Calculations on CN₂VW₂ (space group Cm, monoclinic) (biaxial ε∥ = +1.5%, (010) plane) with PET-MAD-S 1.6 (machine-learned potential) yield a volume of 10 Å³/atom.
Calculations on AlBi₂O₆Ru (space group C2/m, monoclinic) (pressurized to 3 GPa) with MACE-MPA-0 (machine-learned potential) yield a volume of 12 Å³/atom.
With MACE-MPA-0 (machine-learned potential), we obtain for BLiSe₂ (space group P3m1, trigonal) a volume of 19 Å³/atom.
With PET-MAD-S 1.6 (machine-learned potential), we obtain for Cd₄SSe₂Te (space group P3m1, trigonal) (biaxial ε∥ = +1.5%, (0001) plane) a volume of 30 Å³/atom.
Calculations on ReO3-type tungsten(VI) oxide (biaxial ε∥ = -0.5%, (001) plane) with DFT-PBEsol yield a volume of 14 Å³/atom. When unstrained WO3 (P21/c) is measured, the volume is 13.22 Å³/atom (diffraction).
With rSCAN, we obtain for KSr2AsI2 (space group P-6m2) a volume of 38 Å³/atom.
Calculations on zinc silicon phosphide (space group P3m1, trigonal) with DFT-PBE yield a volume of 20 Å³/atom.
Calculations on Hf₃O₈Zr (space group Amm2, orthorhombic) with DFT-r2SCAN yield a volume of 11 Å³/atom.